Au–ZnS–GaP(110) heterostructure with 2 atomic planes of ZnS by PBEsol => log10 of the density of mid-gap states 13.34 per eV and cm², work of separation 1.26 J/m², pinning slope S 0.23
(110)-oriented ThGa2 surface (No. 141) by PBE => work function 3.72 eV
ZnTe:As ([As] = 10^20.1 cm⁻³, growth temperature 1000 °C, anion share 0.2) by our DFT code (r2SCAN) => log10 of the holes per cm³ 20.10, acceptor level 0.0447 eV, log10 of the compensating charge per cm³ 16.05, supersaturation -0.249 eV
HF with O=C(O)C(F)Cl at 170 °C and 5000 Pa by PySCF (B3LYP, small basis) (remark: the pressure is the additive's, beside 1,000 Pa of HF) => helper's saddle energy on nitride -0.38 eV, helper's share of the nitride's rate 0.94, helper's saddle energy on oxide 0.04 eV, log10 of the selectivity for nitride 3.95
Li2BaPbS4 (I-42m) by r2SCAN+rVV10 => theoretical band gap 1.70 eV
Zn2Al2S5 (No. 5), substitutional phosphorus on the sulfur site (PS) by r2SCAN+rVV10, against HSE06's band edges => defect's donor level, below the conduction-band bottom 4.05 eV, dopant's acceptor level above the valence-band top 0.98 eV, defect's deepest level, from the nearer band edge 0.98 eV
cubic perovskite YRh3B by r2SCAN+rVV10 => theoretical band gap 0.00 eV [measured: band gap = 0 eV (a metal, no gap)]
PdSbTe (P213), (210) surface by r2SCAN => work function 4.72 eV